DFT results

HfSe3 in P21/m, #11 by r²SCAN+rVV10 → average volume per atom 23.6 Å^3/atom
LaIr2B2 in P4/nmm, #129 by r2SCAN → net magnetic moment μ 0.00 Bohr magnetons per atom
Sc3Zr2TiSi4 in P-4n2, #118 by PBE → net magnetic moment μ 0.00 Bohr magnetons per atom
Cs3Au3Bi2 in R-3m by DD-r²SCANH with spin-orbit coupling → calculated energy band gap 1.55 eV
CsFeO2 in Ima2, #46 by r²SCAN+U, at 0 K, by one route → spontaneous polarization 1.5 μC/cm²
LiBe4B3N6 in P-3m1, #164 by r2SCAN → theoretical density 2.71 g cm⁻³, decomposition energy (negative if stable) 314 meV/atom, cohesive energy (E_coh) 5.51 eV per atom
RbMn4AsSe3 in I4mm by r²SCAN+rVV10 → net magnetic moment μ 0.00 Bohr magnetons per atom
CaCo2Si5 in P4mm, #99 by r2SCAN → theoretical density 4.28 g cm⁻³, decomposition energy (negative if stable) 107 meV/atom, cohesive energy (E_coh) 4.71 eV per atom, Fermi-level density of states 0.43 per eV per atom
CsAlMo2O8 in P-3m1, #164 by PBE → bulk elastic modulus 29 GPa
NbVNi2Pt2 in P4/mmm, #123, non-spin-polarized by r2SCAN → theoretical density 13.04 g cm⁻³, cohesive energy (E_coh) 5.72 eV per atom, Fermi-level density of states 0.63 per eV per atom
Cs2EuMg2Te4 in Ima2, #46 by PBE → maximum local magnetic moment 6.88 μB, saturation magnetisation μ_0M_s 0.21 T, magnetic energy difference ΔE = E_other − EFM (lowest-energy other order) 0.0 meV per magnetic atom
ReIr3 in R-3, #148 by r2SCAN → bulk elastic modulus 390 GPa
GdBi2O4I in P4/mmm, #123 by r²SCAN+rVV10 → ΔEf -2.12 eV per atom
CsThPS in Pnma, #62 by r2SCAN → ΔEf -1.63 eV per atom
Cu3Hg(OH)6Cl2 in R-3m, #166 by r2SCAN → ΔEf -0.87 eV per atom
Fe3Br6Cl2 in P1, #1 by r2SCAN → net magnetic moment μ 0.55 Bohr magnetons per atom
WZ InP by HSE06 → calculated lowest direct bandgap 1.44 eV, theoretical density 4.71 g cm⁻³, decomposition energy (negative if stable) -255 meV/atom [experiment: InP (P63mc): band gap 1.42 eV (nanostructure, 300 K, photoluminescence); InP (cubic -43m, F-43m): density 4787 kg/m³]
CuGaSi2As4 in Pmn21, #31, non-spin-polarized by r2SCAN → theoretical density 4.83 g cm⁻³, cohesive energy (E_coh) 3.62 eV per atom
NaSiH3 in Pnma by r2SCAN → theoretical density 1.41 g cm⁻³, cohesive energy (E_coh) 2.65 eV per atom
O3-NaCoO2 in R-3m by r2SCAN → theoretical density 5.10 g cm⁻³, decomposition energy (negative if stable) -52 meV/atom, cohesive energy (E_coh) 4.46 eV per atom
Ba2Mn2CuAlAs4 in P-4m2, #115 by r2SCAN → ΔEf -0.90 eV per atom
ScZr3Cl4 in R-3m, #166 by r²SCAN+D4 → average volume per atom 22.9 Å^3/atom
PdPtF6 in R-3, temperature: 1200 by PET-OMat, by classical dynamics at 300 K → linear CTE at 300 K (MD, universal potential) 25.5 10⁻⁶/K
KBaZn2As2 in P63/mmc, #194 by r2SCAN → ΔEf -0.71 eV per atom
Mn3O(CN2)2 in R-3m by HSE06 → calculated lowest direct bandgap 3.67 eV
BaAg2TiSe4 in Cc, #9 by r2SCAN → ΔEf -1.14 eV per atom
Ba2LaBiO6 in C2/m by r²SCANh → net magnetic moment μ 0.00 Bohr magnetons per atom
Ca2CrOsO6 in P21/m, #11 by r2SCAN → maximum altermagnetic splitting ΔE_max 0.11 eV, average AM spin splitting 0.018 eV, energy of the lowest non-altermagnetic order relative to the lowest altermagnetic order 14.6 meV per magnetic atom
AgRuO3 in R-3c, #167 by r²SCAN+rVV10 → net magnetic moment μ 0.00 Bohr magnetons per atom
NaZnP in F-43m by HSE06 → calculated energy band gap 1.42 eV
K3Ca2Y3Se8 in Pm, #6 by r²SCAN+rVV10 → theoretical density 4.08 g cm⁻³, decomposition energy (negative if stable) 35 meV/atom, cohesive energy (E_coh) 4.71 eV per atom
Mn2NCl in R-3m, #166 by PBE → ΔEf -0.33 eV per atom